Computed values

Within DFT-PBEsol, HfVS2Se2 in P-3m1 is found to have an electronic density of states near the Fermi level (within about 0.2 eV) of 0.318 states/eV per atom, a spin polarisation in the vicinity of the Fermi level of 46.68 % and a largest single-site spin moment (m_max) of 1.053 Bohr magnetons.
Within DFT-PBEsol, Tl4RhLaSi2 in P4/mmm is found to have a calculated energy band gap of 0.0 eV.
Within revM06, POF in P21 (+3.6% uniaxial strain along [001], other dimensions held) is found to have a calculated energy band gap of 7.2 eV.
FeSbO4 in I41md (spins alternating (001) planes) was studied in DFT-HSE06, where its calculated lowest direct band-gap energy E_dir equals 2.965 eV and its largest single-site spin moment (m_max) equals 4.223 Bohr magnetons.
Within DFT-r2SCAN, ordered Nb0.75Ta0.25Co in P4/mmm is found to have a theoretical density of 9.895 g/cm^3, an avg. NN distance rNN of 2.659 angstrom, a cell parameter a of 3.078 angstrom, a c-axis length of 12.32 angstrom and a ⟨d⟩ from the Co site to its 8 NNs of 2.666 angstrom.
Within OFR2, W3Ta5 in R32 is found to have an electronic density of states near the Fermi level (within about 0.2 eV) of 1.048 states/eV per atom.
CO2 in Pa-3 (at 2 GPa) was studied in r2SCAN+D4, where its electron band mass equals 0.73 m0.
Within SevenNet-0 (machine-learned potential), Hf3TaAu8 in Immm is found to have a lowest zone-centre optic mode frequency (negative when imaginary) of 15.25 cm^-1.
Within rMS-RPBEl, GaAg7 in Fmmm is found to have an electronic density of states near the Fermi level (within about 0.2 eV) of 0.280 states/eV per atom.
karelianite (V2O3) (-1% biaxial strain in the (11-20) plane) was studied in PBEsol+SOC, where its electronic density of states near the Fermi level (within about 0.2 eV) equals 0.720 states/eV per atom, its largest single-site spin moment (m_max) equals 1.160 Bohr magnetons and its largest orbital moment magnitude on any atom equals 0.020 Bohr magnetons. As measured, unstrained V2O3 (R-3c) has an ordered moment of 1.2 μB (for V).
NiSr3N2O in P4/mmm was studied in DFT-PBEsol, where its largest single-site spin moment (m_max) equals 0.929 Bohr magnetons.
PtPdLa4N4 in Cmmm was studied in DFT-HSE06 (remark: doubtful: it includes the strain energy of another functional's geometry), where its heat of formation equals -1.4 eV/atom.
Within Stillinger-Weber (force field), wurtzite ZnS in P63mc (+3% biaxial strain in the (11-20) plane) is found to have a V/N of 20 A^3/atom. In the lab, unstrained ZnS (P63mc) shows a volume of 19.81 Å³/atom (diffraction).
Within DFT-r2SCAN, InGaAl8As4Bi6 in Pm is found to have an optical reflectance for 589 nm light of 39.59 %, an index of refraction at 589 nm of 4.133, a k at 589 nm of 1.009, an index of refraction at 193 nm of 0.951 and a k at 193 nm of 2.308.
BiIn4As2Sb in C2 was studied in DFT-PBEsol, where its calculated energy band gap equals 0.0 eV.
Pt2NbSe3Te3 in P3m1 was studied in r2SCAN+D3(BJ), where its V/N equals 24 A^3/atom.